Formula	Symmetry	Case	Method	Remark	Result	observed
tetragonal scheelite VBiO4	-	point defect W_{V}, 1 of 4 replaced	DFT-r2SCAN	-	lattice constant c 11.55 Å; mean distance from the doped site to its 4 nearest neighbours 1.817 Å; change in volume per atom 2.479 %	-
Ga3CuBa2Ge4	C222	point defect In_{Ga} (4-fold site), 1 of 9 replaced	DFT-r2SCAN	-	lattice constant c 10.24 Å; mean distance from the doped site to its 4 nearest neighbours 2.742 Å; change in volume per atom 1.322 %	-
hexagonal Mn3Ge	P63/mmc	Sc substituting for Mn, 1 in 18	DFT-r2SCAN	-	lattice constant c 4.295 Å; mean distance from the doped site to its 12 nearest neighbours 2.741 Å; change in volume per atom -3.934 %	-
ZnO	R3m	point defect N_{O} (site 3 of 4), 25% N substitution	DFT-r2SCAN	doubtful	lattice constant c 31.95 Å; mean distance from the doped site to its 4 nearest neighbours 1.962 Å; change in volume per atom -0.515 %	-
Ca2AgGa3Ge4	P-4m2	Cu substituting for Ag, 16.7% Cu	DFT-PBEsol	doubtful: the cells may differ in a second way, such as a distortion that only some of them made, so their differences needn't come from the stated change	lattice constant c 9.989 Å; mean distance from the doped site to its 4 nearest neighbours 2.453 Å; change in volume per atom -0.741 %	-
BiCu3Te4	Fmm2	-	DFT-PBEsol	-	lattice constant c 12.07 Å; density 6.796 g/cm³; mean distance to the nearest neighbour 2.582 Å; mean distance from Bi to its 4 nearest neighbours 2.943 Å	-
Pd2Si	P31m	point defect Ca_{Pd} (4-fold site), 1 of 18 replaced	DFT-r2SCAN	-	lattice constant c 3.491 Å; mean distance from the doped site to its 4 nearest neighbours 2.840 Å; change in volume per atom 4.960 %	-
Pd5Ni3	P4/mmm	Co substituting for Ni (site 2 of 2), 16.7% Co	DFT-r2SCAN	doubtful	lattice constant c 14.44 Å	-
Ca2RhNi3Sb4	C222	-	DFT-r2SCAN	-	lattice constant c 10.13 Å	-
Bi2Si3O9	P63/m	point defect Re_{Si}, 1 of 6 replaced	DFT-HSE06	-	lattice constant c 9.800 Å; mean distance from the doped site to its 4 nearest neighbours 1.910 Å; change in volume per atom 0.830 %	-
Ag3AsO4	R3c	point defect H_{O} (1-fold site), 1 of 16 replaced	DFT-r2SCAN	doubtful	lattice constant c 10.70 Å	-
CsPb2F5	I4/mmm	Cl substituting for F (4-fold site), 1 in 20	DFT-r2SCAN	-	lattice constant c 14.15 Å; mean distance from the doped site to its 2 nearest neighbours 2.758 Å; change in volume per atom 4.358 %	-
Ga3Ag4	Fmm2	-	DFT-r2SCAN	-	lattice constant c 29.42 Å; density 8.809 g/cm³; mean distance to the nearest neighbour 2.857 Å; mean distance from Ag to its 12 nearest neighbours 2.902 Å	-
Pd3Te2	Cmcm	Cd substituting for Pd (9-fold site), 16.7% Cd	DFT-r2SCAN	doubtful	lattice constant c 7.994 Å	-
K2NiF4-type Ca2SiO4	-	point defect Se_{O} (next to 2 Si), 2.78% Se substitution	DFT-HSE06	-	lattice constant c 11.58 Å; mean distance from the doped site to its 2 nearest neighbours 2.214 Å; change in volume per atom 4.716 %	-
RhIrLa2P2O2	P-4m2	point defect In_{Rh}, 1 of 4 replaced	DFT-r2SCAN	doubtful	lattice constant c 8.526 Å	-
TiSn2O4	P42/mbc	point defect As_{Sn}, 1 of 8 replaced	DFT-r2SCAN	-	lattice constant c 5.874 Å; mean distance from the doped site to its 3 nearest neighbours 1.807 Å; change in volume per atom -1.449 %	-
BaZnAlSi2	I-4m2	Co substituting for Si, 25% Co	DFT-r2SCAN	doubtful	lattice constant c 10.56 Å	-
Ca3Cu2O4Cl2	I4/mmm	P substituting for O, 25% P	DFT-r2SCAN	-	lattice constant c 24.91 Å; mean distance from the doped site to its 2 nearest neighbours 2.224 Å; change in volume per atom 16.54 %	-
BiYO3	R3c	point defect Br_{O}, 8.33% Br substitution	DFT-HSE06	-	lattice constant c 15.96 Å; mean distance from the doped site to its 4 nearest neighbours 3.012 Å; change in volume per atom 11.47 %	-
SnPb2STe2	P3m1	-	DFT-r2SCAN	doubtful: the cell may not be fully relaxed	lattice constant c 10.90 Å	-
MoWTe4	P-6m2	point defect I_{Te} (next to 3 Mo), 1 of 16 replaced	r2SCAN+rVV10	doubtful: two programs disagree under rev-vdW-DF2	lattice constant c 14.20 Å	-
WV2HfO10	P4	point defect Nb_{V}, 1 of 4 replaced	DFT-r2SCAN	-	lattice constant c 3.951 Å; mean distance from the doped site to its 4 nearest neighbours 1.861 Å; change in volume per atom 0.825 %	-
Pt4Yb3	R-3	-	DFT-r2SCAN	-	lattice constant c 5.640 Å	a = 12.888, c = 5.629 Å (diffraction)